According to PET-MAD-S 1.6+D3(BJ) (machine-learned potential), Sc5GaN6 [C2/m] (remark: without LO-TO splitting) has an ω_max(Γ) of 691 cm⁻¹.
According to DFT-PBEsol, Ru3Ga4 [C2/m] (remark: without LO-TO splitting) has an ω_max(Γ) of 268 cm⁻¹.
At the MACE-MPA-0 (machine-learned potential) level, AgCuSn₂ [P3m1, trigonal] (remark: without LO-TO splitting) shows an ω_max(Γ) of 166 cm⁻¹.
According to DFT-PBEsol, ZrSiC2 [R3m] (+1.5% uniaxial strain along [0001]) (remark: without LO-TO splitting) has an ω_max(Γ) of 744 cm⁻¹.
According to PET-MAD-S 1.6 (machine-learned potential), HfCrFe₂ [P4/mmm, tetragonal] (remark: without LO-TO splitting) has an ω_max(Γ) of 290 cm⁻¹.
At the PET-OMAD-S (machine-learned potential) level, PbSiGe2 [R3m] (remark: without LO-TO splitting) shows an ω_max(Γ) of 353 cm⁻¹.
According to rev-vdW-DF2, InSn [Cmme, orthorhombic] (under 1 GPa) (remark: without LO-TO splitting) has an ω_max(Γ) of 91 cm⁻¹.
According to SevenNet-0+D3(BJ) (machine-learned potential), Ga₃AlAs₄ [P3m1, trigonal] (+1.2% uniaxial deformation along [0001]) (remark: without LO-TO splitting) has an ω_max(Γ) of 308 cm⁻¹.
According to PET-MAD-S 1.6 (machine-learned potential), Sn₄C₃Ge [Amm2, orthorhombic] (remark: without LO-TO splitting) has an ω_max(Γ) of 574 cm⁻¹.
According to PET-OMAD-S (machine-learned potential), Sn3Si3N8 [R3] (remark: without LO-TO splitting) has an ω_max(Γ) of 933 cm⁻¹.
At the PET-MAD-S 1.6 (machine-learned potential) level, TaVSe5 [Pm] (remark: without LO-TO splitting) shows an ω_max(Γ) of 434 cm⁻¹.
At the DFT-PBE level, wurtzite GaAs [P63mc] (+3.6% uniaxial strain along [11-20], other dimensions held) (remark: without LO-TO splitting) shows an ω_max(Γ) of 249 cm⁻¹. As measured, GaAs (P63mc) has a highest zone-centre phonon of 267 cm⁻¹ (nanostructure, Raman scattering at room temperature).